r2SCAN meta-GGA run on NaLi₂S in P3̄m1 finished: formation energy from the elements = -1.0 eV per atom
r²SCAN+rVV10, from the Fermi surface run on Ti₂Mo₃Ge₃ in Fmm2 finished: average unscreened plasma frequency = 2.17 eV
DD-RSH-CAM with spin-orbit coupling run on NaSb₃O₄I₂ in P1 finished: computed electronic band gap = 3.6 eV
r²SCAN+rVV10 run on NbC₂O₄ in P1̄ finished: formation energy from the elements = -1.6 eV per atom
HSE06 hybrid DFT run on metaboric acid in Cc finished: computed minimum direct band gap = 9.52 eV
r2SCAN meta-GGA run on ThCoB4 in Cmmm finished: density ρ = 8.73 g/cm3, formation energy ΔE_cp relative to the most competing phases = 121 meV per atom, cohesive energy of the solid = 6.41 eV per atom, DOS at the Fermi level = 0.16 per eV per atom
a learned potential, quasi-harmonic to first order, on a structure that the potential relaxed and DFT didn't run on W₂Te₃O₁₅ in R3̄c finished: average linear thermal expansion coefficient at 300 K (machine-learning potential) = 6.9 ×10⁻⁶ K⁻¹, average coefficient of linear thermal expansion between 300 and 1000 K from a machine-learned interatomic potential = 8.5 ×10⁻⁶ K⁻¹, average Grüneisen parameter at 300 K from a machine-learning potential = 0.67, α_V K_T (300 K, ML potential) = 1.70 MPa/K, α_a(300 K) from a machine-learned interatomic potential = 9.5 ×10⁻⁶ K⁻¹, linear thermal expansivity parallel to b at T = 300 K (machine-learned force field) = 9.5 ×10⁻⁶ K⁻¹
r²SCAN+rVV10, averaged at 300 K run on Rb₂NaTlI₆ in Fm3̄m finished: ⟨m_h*⟩ = 1.33 m_0
phonons alone in r²SCAN, at 300 K run on Ta2CAs in P63/mmc finished: electronic mean free path ℓ at T = 300 K calculated with r²SCAN = 7.9 nm
r2SCAN meta-GGA run on LiSc₂Ir in Fm3̄m finished: magnetic moment per atom = 0.0 Bohr magnetons per atom
r²SCAN, from the Fermi surface run on inverse perovskite Sc₃InC finished: average unscreened plasma frequency = 0.73 eV
DFT (PBE) run on Sr₃Tl₂Ge in Cmcm finished: average volume per atom = 35 A^3/atom
r2SCAN meta-GGA run on AgBiCdSe₃ in P3m1 finished: clamped-ion permittivity ε_∞ computed with the r2SCAN functional = 16.01
r2SCAN meta-GGA run on PtGa in P213 finished: wavenumber of the lowest optical phonon at the Γ point = 68 cm^-1, highest Γ-point phonon frequency without LO–TO splitting = 223 cm^-1
r2SCAN meta-GGA run on Sn₂GeS₄ in Cc finished: formation energy from the elements = -0.4 eV per atom
r2SCAN meta-GGA run on La₃YI₂O₁₂Cl₂ in P2 finished: magnetic moment per atom = 0.0 Bohr magnetons per atom
r2SCAN meta-GGA run on LiPtH₂ in Pmmm finished: formation energy from the elements = -0.3 eV per atom
r²SCAN+rVV10 run on paraelectric antimony sulfide iodide in Pnma finished: density ρ = 5.17 g/cm3, formation energy ΔE_cp relative to the most competing phases = -39 meV per atom, cohesive energy of the solid = 2.82 eV per atom; vs lab value: density = 5.33 g/cm³ (308 K, X-ray)
DFT (PBEsol) run on PbCdS₂ in R3̄m finished: formation energy from the elements = -0.5 eV per atom
r2SCAN meta-GGA run on BaZn3Sb3 in C2/m finished: formation energy from the elements = -0.4 eV per atom
r²SCAN+rVV10 run on Na3Sn2Cl7 in P1 finished: static dielectric constant κ = 11
r²SCAN+rVV10 run on K₂Na₃IO₆ in C2/m finished: average volume per atom = 14 A^3/atom
r2SCAN meta-GGA run on BaCuP in P-6m2 finished: density ρ = 5.53 g/cm3, cohesive energy of the solid = 3.99 eV per atom
PBE with spin-orbit coupling, by independent particles and with the shift to HSE06's gap run on Mg3SbN in Pm-3m, gap: HSE06, wavelength: 589, thickness: 500 finished: electronic part of the relative permittivity at the IPA level with spin-orbit effects = 11.52
DFT (PBEsol) run on Sc₂InC in P6₃/mmc finished: resistivity ρ at 300 K = 31 μΩ cm
an independent-particle absorption spectrum (r²SCAN+rVV10, shifted to HSE06's gap) run on KAgBeF4 in I-4 (remark: by direct transitions alone, 0.99 eV above the indirect gap) finished: absorption onset (α = 1 μm⁻¹) = 5.80 eV
PBEsol, Reuss's bound at 300 K run on Zr₅AgSn₃ in P6₃/mcm finished: Reuss lower bound on the bulk modulus at T = 300 K from GGA-PBEsol = 114.2 GPa
PBEsol, quasi-harmonic to first order run on NaAgTe in P4/nmm finished: direction-averaged linear CTE at 300 K from PBEsol = 34.8 ×10⁻⁶ K⁻¹, GGA-PBEsol mean Grüneisen coefficient at 300 K = 2.05, PBEsol thermal pressure coefficient at 300 K = 3.33 MPa/K
HSE06+D3 run on thallium metavanadate in Pbcm finished: average volume per atom = 17 A^3/atom
DFT (PBEsol) run on molybdenum(VI) oxide in P31m finished: average volume per atom = 15 A^3/atom; vs lab value: MoO3 (Pnma): volume = 12.68 Å³/atom (diffraction)
r2SCAN meta-GGA run on FrMgF₃ in Pm3̄m finished: high-frequency relative permittivity = 2.51, wavenumber of the lowest optical phonon at the Γ point = 146 cm^-1, maximum phonon frequency ω_max at Γ (with NAC) = 414 cm^-1
DFT (PBE) run on LiPtBe2 in Fm-3m finished: average volume per atom = 11 A^3/atom